Computed values

With PET-OMat-S (machine-learned potential), we obtain for Ba2BiNbO6 in R-3 (+2% biaxial strain in the (0001) plane) an atomic volume of 16.7 Å3/atom.

With r2SCAN, we obtain for TiNbO₄ in I4̄m2, #119 an atomic volume of 12.4 Å3/atom.

Calculations on Cs₂PdCuCl₆ in I4/mmm, #139 with PBEsol yield an atomic volume of 24.0 Å3/atom.

With r2SCAN, we obtain for Mo₆PtAg in Pm3̄, #200 an atomic volume of 15.6 Å3/atom.

Calculations on GaAl₂Sb₃ in C222₁, #20 with PET-OMAD-S (machine-learned potential) yield an atomic volume of 28.9 Å3/atom.

With PET-OMAD-S (machine-learned potential), we obtain for Cd2SeTe in I-42d an atomic volume of 31.1 Å3/atom.

Calculations on Hf₂GeS₄Se₂ in Cm, #8 (-1% axial strain in the [010] direction) with r2SCAN+rVV10 yield an atomic volume of 23.2 Å3/atom.

With rVV10, we obtain for In2Ga2STe3 in P3m1 an atomic volume of 31.9 Å3/atom.

With LDA, we obtain for SrAuIn₂Ge in I4mm, #107 an atomic volume of 23.3 Å3/atom.

Calculations on Cu₂ZnGeTe₂Se₂ in P1, #1 with PBEsol yield an atomic volume of 23.9 Å3/atom.

Calculations on V in Fddd with r2SCAN+SOC yield an atomic volume of 13.4 Å3/atom. As measured, V (Im-3m) has a volume of 13.83 Å³/atom (diffraction).

Calculations on RhInSn in Ima2, #46 with HSE06 yield an atomic volume of 19.6 Å3/atom.

With rigid-ion Morse (force field), we obtain for hexagonal gadolinium oxide ((101̄0) biaxial strain, ε = -3.6%) an atomic volume of 14.9 Å3/atom. When unstrained Gd2O3 (Ia-3) is measured, the volume is 15.70 Å³/atom (diffraction).

Calculations on In₃Te₂ in C2/m, #12 with MACE-MPA-0 (machine-learned potential) yield an atomic volume of 32.0 Å3/atom.

With r2SCAN, we obtain for GaAlB₂N₄ in R3m, #160 (20 GPa) an atomic volume of 7.8 Å3/atom.

Calculations on SrCd₂O₃ in P3̄m1, #164 with r2SCAN yield an atomic volume of 14.3 Å3/atom.

With HSE06, we obtain for Co₄Ni₄AsP₃ in I4mm, #107 (10 GPa) an atomic volume of 10.6 Å3/atom.

Calculations on MgPb₃SeSTe₂ in Pm, #6 with PBEsol yield an atomic volume of 30.4 Å3/atom.

With SevenNet-0 (machine-learned potential), we obtain for monoclinic zinc tungstate (+2.4% axial strain in the [001] direction) an atomic volume of 11.6 Å3/atom. In the lab, unstrained ZnWO4 (P2/c) shows a volume of 11.07 Å³/atom (293 K, diffraction).

With r2SCAN+D3(BJ), we obtain for TiSeHI in Cm an atomic volume of 18.5 Å3/atom.

Calculations on Fe2Zn2OSe3 in C222 with HSE06 yield an atomic volume of 20.0 Å3/atom.

Calculations on CuPt₄ in I4/m, #87 ((001) biaxial strain, ε = +1.6%) with LDA yield an atomic volume of 14.3 Å3/atom.

With PET-OMat-S (machine-learned potential), we obtain for La₃TlZn₂ in P3̄m1, #164 an atomic volume of 28.5 Å3/atom.

Calculations on Ti₃In in Pm3̄m, #221 with LDA yield an atomic volume of 16.7 Å3/atom.

Calculations on Mg₂Sc₂Cu₄B in I4/mmm, #139 with HSE06 yield an atomic volume of 15.6 Å3/atom.

Calculations on Sr₂Cu₂In in Immm, #71 with PET-OMAD-S (machine-learned potential) yield an atomic volume of 24.6 Å3/atom.

Calculations on ZrAuGa in F-43m with SCAN+rVV10 yield an atomic volume of 20.0 Å3/atom.

With BEEF-vdW, we obtain for ordered Al₀.₅In₀.₅Se in Cm, #8 an atomic volume of 24.5 Å3/atom.

Calculations on LiSnBr₃ in P2₁/m, #11 with HSE06 yield an atomic volume of 33.3 Å3/atom.

Calculations on Cs₂Y₂CaMgSe₆ in Amm2, #38 with PET-MAD-S 1.6 (machine-learned potential) yield an atomic volume of 33.3 Å3/atom.

Calculations on SrRu₂GeP in I4mm, #107 with SCAN yield an atomic volume of 18.2 Å3/atom.

With PBEsol, we obtain for BaCdO2 in R-3m an atomic volume of 16.2 Å3/atom. Experimentally, BaCdO2 (Pnma) has a volume of 16.86 Å³/atom (diffraction).